Calculated properties

DFT (PBEsol) predicts that rhombohedral BaSnPCl (space group R3m, #160) has a density of 4.346 g/cm³, a mean distance to the nearest neighbour of 2.904 Å, a lattice constant a of 4.239 Å, a lattice constant c of 23.75 Å and a mean distance from the Ba site to its 6 nearest neighbours of 3.091 Å.
DFT (PBE) gives tetragonal Sr₂HfSnO₆ (space group P4/mmm, #123) a theoretical band gap of 2.4 eV.
r²SCAN+D3(BJ) predicts that trigonal Re₄S₅SeTe₂ (space group P3m1, #156) (at p = 2 GPa) has a lattice constant a of 3.227 Å, a density of 9.127 g/cm³, a mean distance to the nearest neighbour of 2.445 Å and a mean distance from the Re site to its 6 nearest neighbours of 2.488 Å.
SevenNet-l3i5 (machine-learned potential) predicts that tetragonal Si₃GeSn₂ (space group I4̄m2, #119) (at p = 3 GPa) has a volume of 25 Å³ per atom.
MACE-MPA-0 (machine-learned potential) predicts that monoclinic AuSbW₂O₈ (space group P2, #3) has a lowest optical phonon at the zone centre (negative if imaginary) of -110.4 cm⁻¹.
HSE06@PBE gives monoclinic MgZnO₂ (space group Cm, #8) a theoretical band gap of 3.6 eV. Measurements on Mg0.5Zn0.5O (alloy) find a band gap of 4.5 eV (film, metastable solid solution).
PET-OMat-S (machine-learned potential) predicts that tetragonal ScGaY₂N₄ (space group P4̄2m, #111) has a lowest optical phonon at the zone centre (negative if imaginary) of 132.0 cm⁻¹.
SCAN gives monoclinic SnPbBr₄ (space group P2/m, #10) (sheared by +5.4% between the [010] and [001] axes) a theoretical smallest direct gap of 2.387 eV.
DFT (PBE) gives orthorhombic YFe₄Si₂ (space group Pmn2₁, #31) a formation energy of -0.5 eV per atom.
DFT (PBE) gives trigonal Pt₂Ga₃ (space group P3̄m1, #164) a Drude plasma energy (mean over directions) of 4.938 eV, a Drude plasma energy (in the basal plane) of 5.402 eV, a Drude plasma energy (along c) of 3.846 eV, a resistivity times mean free path, ρλ (mean over directions) of 18.06 10⁻¹⁶ Ω m², a resistivity times mean free path, ρλ (in the basal plane) of 15.43 10⁻¹⁶ Ω m² and a resistivity times mean free path, ρλ (along c) of 27.43 10⁻¹⁶ Ω m².
DFT-LDA gives monoclinic Ni₃Te₂ (space group P2₁/m, #11) a density of states within about 0.2 eV of the Fermi level of 0.819 states/eV per atom.
PW91 gives cubic TiNiGe (space group F4̄3m, #216) (with the lattice vectors of TiNiSn) a largest spin moment on one atom of 0.000 μB.
r2SCAN meta-GGA gives rock-salt NaCl (space group Fm-3m) (at 2 GPa) a volume of 20 Å³ per atom. In experiments on NaCl (Fm-3m) at ambient pressure, the volume is 22.19 Å³/atom (diffraction).
r2SCAN meta-GGA gives hexagonal WAs (space group P6₃mc, #186) a volume of 17 Å³ per atom.
PET-OMAD-S (machine-learned potential) gives trigonal Pd₅Hg (space group P3m1, #156) a bulk modulus of 173 GPa.
PBE+U gives tetragonal Pb₂SeTe (space group P4̄m2, #115) a volume of 45 Å³ per atom.
WC predicts that cubic CsK₃Cl₄ (space group Pm3̄m, #221) (-1.6% biaxial strain parallel to (001)) has a theoretical smallest direct gap of 4.602 eV.
DFT-LDA predicts that rhombohedral Bi₃SbTe₆ (space group R3m, #160) (-2% biaxial strain parallel to (0001)) has a volume of 32 Å³ per atom.
SevenNet-0 (machine-learned potential) predicts that hexagonal Pt₂SbAs (space group P6̄m2, #187) (-2% biaxial strain parallel to (0001)) has an energy relative to the unstrained cell of 7.722 meV/atom and a mean in-plane stress, positive in tension of -2.921 GPa.
SevenNet-l3i5 (machine-learned potential) gives trigonal Cu₂CdSiO₄ (space group P3̄m1, #164) a lowest optical phonon at the zone centre (negative if imaginary) of 21.96 cm⁻¹.
DFT (PBE) predicts that 3C-silicon carbide (space group F4̄3m, #216) has a theoretical band gap of 1.4 eV. When it is measured, the band gap is 2.39 eV (3C).
DFT-LDA predicts that rhombohedral PbSiAsSb (space group R3m, #160) has an elastic constant C11 of 64.96 GPa, an elastic constant C12 of 20.46 GPa, an elastic constant C13 of 9.25 GPa, an elastic constant C33 of 32.25 GPa and an elastic constant C44 of -6.37 GPa.
DFT (PBEsol) gives tetragonal Al₂PSb (space group P4/mmm, #123) (at p = 3 GPa) a density of states within about 0.2 eV of the Fermi level of 0.489 states/eV per atom.
DFT (PBE) gives orthorhombic CsTlClF₂ (space group Imm2, #44) a formation energy of -1.9 eV per atom.
DFT (PBEsol) gives CuPt-ordered InGaP₂ (space group R3m, #160) (-1.5% biaxial strain parallel to (0001)) a strain normal to the (0001) plane of 0.800 %.
PET-OMAD-S (machine-learned potential) gives tetragonal HfZrO₄ (HZO) (space group P4̄m2, #115) a volume of 11 Å³ per atom.
r2SCAN meta-GGA predicts that YBa2Cu3O7 (space group Pmmm) (+3% uniaxial strain along [100], other dimensions held) (remark: doubtful) has a density of states within about 0.4 eV of the Fermi level of 0.318 states/eV per atom and an energy relative to the unstrained cell of 7.201 meV/atom.
rVV10 gives tetragonal MgSnO₃ (magnesium metastannate) (space group I4/mcm, #140) a volume of 12 Å³ per atom.
PET-OMat-S (machine-learned potential) predicts that orthorhombic ZrMoGeSi₃ (space group Amm2, #38) has a bulk modulus of 142 GPa.
DFT-LDA gives tetragonal SrAl₂TiO₆ (space group P4/mmm, #123) (with the lattice vectors of SrAl₂HfO₆) a hole mass (harmonic mean over directions) of 0.619 m_e.
DFT (PBEsol) predicts that cubic BaHg (space group Pm3̄m, #221) (remark: without LO-TO splitting) has a highest zone-center phonon of 76 cm⁻¹.
MACE-MPA-0 (machine-learned potential) predicts that Sr2LaRuO6 (space group R-3) (+1.5% biaxial strain in the (11-20) plane) has an energy relative to the unstrained cell of 3.634 meV/atom and a mean in-plane stress, positive in tension of 2.508 GPa.